| crystal | space group | observed | functional | remark | r²SCAN-calculated energy gap at 300 K [eV] |
|---|---|---|---|---|---|
| ordered Ga₁.₅Al₀.₅O₃ | P1̄ | Ga1.5Al0.5O3 (alloy, monoclinic beta, C2/m): band gap 5.15 eV (film, XPS energy loss onset) | DFT-r2SCAN | - | 2.78 |
| CdGaNO | Pca2₁ | - | DFT-r2SCAN | - | 0.62 |
| Sr2Hf3O8 | C2/m | - | DFT-r2SCAN | - | 4.14 |
| orthorhombic AsCa₃N | - | - | DFT-r2SCAN | - | 1.20 |
| corundum-type In₂O₃ | R3̄c | optical gap 3.7 eV (corundum (α)) | DFT-r2SCAN | - | 1.32 |
| elpasolite Cs₂F₆NaSc | Fm3̄m | - | DFT-r2SCAN | The zero-point shift is larger than 1.5 eV, far beyond any that we have tested, so it's doubtful | 5.63 |
| gamma-GeMg₂O₄ | - | GeMg2O4 (spinel, Fd-3m): optical gap 5.1 eV (film, spectroscopic ellipsometry) | DFT-r2SCAN | - | 3.40 |
| LiNbO2 | P63/mmc | - | DFT-r2SCAN | - | 1.50 |